Q: What does DFT-HSE06 give for BeCdS4Zn2 (R3m)?
A: The calculated smallest direct gap is 2.918 eV and the hole mass (harmonic mean over directions) is 0.572 m_e.

Task: estimate the DFT-HSE06 result for Ge2STe (R3m) (at 2 GPa).
Answer: calculated smallest direct gap 0.705 eV

Task: estimate the r²SCANh result for Al2AsSb (R3m).
Answer: calculated smallest direct gap 1.307 eV

Task: estimate the evGW@r²SCAN result for AuC2N3 (Cmcm).
Answer: calculated smallest direct gap 4.875 eV

Q: What does DFT-PBEsol give for BrCa3ClS2 (Cm)?
A: The calculated smallest direct gap is 3.200 eV.

Q: What does r²SCANh give for AlN (Fm-3m)?
A: The calculated smallest direct gap is 7.382 eV.
Measurements on AlN (F-43m) find a smallest direct gap of 5.93 eV (film, spectroscopic ellipsometry).

Task: estimate the QSGW result for LiInTe2 (P-3m1) (+1.5% uniaxial strain along [11-20]).
Answer: calculated smallest direct gap 1.856 eV
As measured, unstrained LiInTe2 (tetragonal, I-42d) has a band gap of 1.5 eV (direct).

Q: What does evGW@r²SCAN give for AlAsO4 (Cmcm)?
A: The calculated smallest direct gap is 7.001 eV.